DFT results

At the r²SCAN level, Al2Mg3P4 (C2/c) (at 6 GPa) shows a median photon energy hν for optical transitions of 5.024 eV.
According to r²SCAN, PbFCl-type CaFCl (+2.4% biaxial strain in the (001) plane) has a min. optical phonon freq. at Γ (imag. as negative) of 127.7 cm-1.
At the MGGAC level, Ag2F3 (R-3c) (started as R-3c) shows a calculated energy gap of 0.0 eV.
At the AM05 level, Zr3Ca4O10 (I4/mmm) (remark: doubtful: it includes the strain energy of another functional's geometry) shows an enthalpy of formation of -3.2 eV per atom.
At the GFN1-xTB (tight binding) level, HgPb3Te4 (P4/mmm) (at 2 GPa) shows a volume of 29 Å³ per atom.
At the rMS-RPBEl level, Sr2PtZn (R3m) shows a density of states within about 0.2 eV of the Fermi energy of 0.564 states/eV per atom.
At the HSE12 level, GaMnAu4 (Cmmm) shows a calculated energy gap of 0.0 eV.
At the r²SCAN level, In8Al2P8BiSb (Pm) shows a lattice parameter a of 7.313 Å, a b-axis lattice constant of 4.234 Å, a c lattice constant of 17.37 Å, a ρ_calc of 4.836 g/cm3, an avg. NN distance rNN of 2.527 Å and a lattice angle β of the conventional cell of 97.99 degrees.
According to r2SCAN+D3(BJ)-ATM, C4HN5 (P2_1/c) (+0.5% uniaxial strain along [100]) has a me* of 2.65 m_e.
At the MACE-MPA-0 (machine-learned potential) level, SrMg4O5 (C2/m) shows a volume of 12 Å³ per atom.
At the r2SCAN+D3(BJ) level, C6H10S2 (P2_1/c) (+1.5% biaxial strain in the (001) plane, other dimensions held) (remark: doubtful) shows a me* of 0.88 m_e.
According to LDA, Ta4BaC6 (P4/mmm) (+2% uniaxial strain along [110]) has a density of states within about 0.4 eV of the Fermi energy of 0.535 states/eV per atom.
At the r²SCAN level, Ga2Al2InSb5 (Cm) (Cm order) shows a me* of 0.06 m_e.
According to PBEsol, PtHf8 (I4/mmm) has an enthalpy of formation of -0.1 eV per atom.
According to HSE06+D3(BJ), CBr4N2S3 (Pna2_1) (at 1 GPa) has a calculated energy gap of 2.2 eV.
At the r²SCAN level, MoV2C2 (Cmc2_1) shows a volume of 10 Å³ per atom.
At the optB88-vdW level, Sn2CuV (P4/mmm) (remark: not the ground state; doubtful) shows a Debye temperature (elastic) of 205.5 K.
According to AM05, InCs2Sb (P2_1/m) (+1% uniaxial strain along [010]) has a hole effective mass (harmonic mean over directions) of 1.001 m_e, a strain energy of 0.372 meV per atom and a uniaxial normal stress (compression negative) of 0.244 GPa.
At the r²SCAN level, hexagonal WC (P-6m2) (+1.5% biaxial strain in the (11-20) plane) shows a volume of 11 Å³ per atom. Experimentally, unstrained WC (P-6m2) has a volume of 10.38 Å³/atom (diffraction).
According to r²SCAN, Ni2PdPtSiGe3 (Pm) (-2.4% uniaxial strain along [001]) has a longest Ge–neighbour distance in the first coordination sphere of 2.789 Å and an average transverse strain of 0.816 %.
At the PET-MAD-S 1.6 (machine-learned potential) level, Ga3In3P2As4 (P3m1) shows a stiffness matrix element C44 of 28.18 GPa, a Poisson's ratio νH in the Hill approximation of 0.268, a theoretical Vickers hardness (Hv, empirical model) of 5.113 GPa, a polycrystalline longitudinal elastic wave velocity vl of 4.571 km/s, a transverse sound velocity vt of the polycrystalline aggregate of 2.572 km/s and a Debye temperature (elastic) of 292.4 K.
At the PBEsol level, Sr2HfPbO6 (R3) (remark: doubtful) shows a hole effective mass (harmonic mean over directions) of 1.309 m_e.
At the CHGNet 0.3.0 (machine-learned potential) level, GaRuCl6 (R-3) (-1.5% biaxial strain in the (0001) plane) shows a strain energy of 0.956 meV per atom and a mean in-plane stress σ∥ (positive = tensile) of -0.398 GPa.
At the MACE-MPA-0 (machine-learned potential) level, wolframite-type iron tungstate (+2.25% biaxial strain in the (001) plane, other dimensions held) shows a strain energy of 10.27 meV per atom and a mean in-plane stress σ∥ (positive = tensile) of 5.807 GPa.